DFT results

We ran PBE on TiSnO3 in C2/m and found that its computed energy gap is 1.74 eV. Measurements on TiSnO3 (R-3) find a band gap of 1.82 eV (powder, diffuse reflectance).

We ran r²SCAN+rVV10 on KHg(CN)3 in Cmcm and found that its net magnetic moment μ is 0.00 Bohr magnetons per atom.

We ran HSE06 on orthorhombic Ta3LaSr2O11 in Immm and found that its net magnetic moment μ is 0.00 Bohr magnetons per atom.

When monoclinic GaSe in C2/m is calculated with HSE06+D3, the cell volume per atom is 26.1 Å³ per atom. Experiment gives GaSe (P63/mmc) a volume of 24.24 Å³/atom (diffraction).

We ran r²SCAN+rVV10 on PdSnTe in P213 and found that its mass per unit volume is 8.38 g/cm^3, its formation energy with respect to competing phases is 27 meV per atom, its cohesive energy Ec is 3.91 eV per atom and its density of states at the Fermi level is 0.248 per eV per atom.

We ran r²SCAN+U on KCrBr2F2 in P2/c and found that its formation enthalpy is -2.19 eV per atom.

We ran r²SCAN+rVV10 on tetragonal SrKAs in P4/nmm and found that its formation enthalpy is -0.95 eV per atom.

We ran r²SCAN on hexagonal Sr3TeS2 in P6_3/mmc and found that its formation enthalpy is -2.27 eV per atom.

When orthorhombic ReNbSi4 in Cmmm is calculated with r²SCAN, the net magnetic moment μ is 0.00 Bohr magnetons per atom.

When orthorhombic AlLiSiO4 in C222_1 is calculated with HSE06, the computed energy gap is 7.01 eV.

We ran r²SCAN on La2CuAu2Al5 in Ibam and found that its cell volume per atom is 20.3 Å³ per atom.

When Mg3CdSe4 in Amm2 is calculated with r²SCAN+rVV10, the computed direct gap Eg^dir is 2.44 eV.

When tetragonal CrSO4F in I-4 is calculated with a learned potential, harmonic, on a structure that the potential relaxed and DFT didn't, the lowest zone-center optical phonon frequency (MLIP, imaginary shown as negative) is 214 cm⁻¹, the maximum phonon frequency at Γ from a machine-learned interatomic potential (no NAC) is 1102 cm⁻¹, the lowest vibrational wavenumber among modes that double the unit cell (machine-learned force field, negative when imaginary) is 132 cm⁻¹, the largest imaginary phonon frequency from a machine-learning potential (given as negative, 0 if none) is 0 cm⁻¹, the maximum phonon frequency (machine-learning potential) is 1260 cm⁻¹ and the MLIP-predicted mean phonon wavenumber is 513 cm⁻¹.

We ran r²SCAN on rhombohedral TiSrF6 in R-3m and found that its mass per unit volume is 4.01 g/cm^3, its formation energy with respect to competing phases is -72 meV per atom and its cohesive energy Ec is 5.40 eV per atom.

We ran r²SCAN+U on VReF6 in P4/mmm and found that its net magnetic moment μ is 0.00 Bohr magnetons per atom.

When monoclinic TaInO4 in C2/c is calculated with HSE06, the computed energy gap is 4.60 eV.

We ran r²SCAN+D4 on triclinic PtTeCl in P-1 and found that its cell volume per atom is 26.0 Å³ per atom.

When Fe2TaGa in Fm-3m (no spin) is calculated with r²SCAN, the cell volume per atom is 12.6 Å³ per atom.

We ran r²SCAN+U on gamma-FeO2H in Cmc2_1 and found that its formation enthalpy is -1.46 eV per atom. As measured, FeO2H (Cmc21) has a formation enthalpy of -549.6 kJ/mol (at 298 K, by acid-solution calorimetry).

We ran r²SCAN on tetragonal CeLa2As3 in I4/mmm and found that its cell volume per atom is 29.3 Å³ per atom.

When cubic Mg4Se3 in P-43m is calculated with r²SCAN, the hole effective mass in the lightest direction is 0.50 m₀, the hole effective mass in the heaviest direction is 0.50 m₀, the valence-band DOS effective mass is 2.12 m₀, the splitting between the top two valence bands at the VBM is 1.83 eV, the smallest energy separation to the next band among states near the valence band maximum is 1.54 eV and the splitting between the spin-up and spin-down valence band maxima is 0.00 eV.

We ran r²SCANh on orthorhombic AlLiSe2 in Pna2_1 and found that its computed direct gap Eg^dir is 4.40 eV, its mass per unit volume is 3.43 g/cm^3 and its formation energy with respect to competing phases is -103 meV per atom. In the lab, it shows a band gap of 3.6 eV (powder, optical band gap).

When cubic NaBH4 in F-43m is calculated with r²SCAN, the net magnetic moment μ is 0.00 Bohr magnetons per atom.

When tetragonal InNa5O4 in P-4m2 is calculated with r²SCAN, the net magnetic moment μ is 0.00 Bohr magnetons per atom.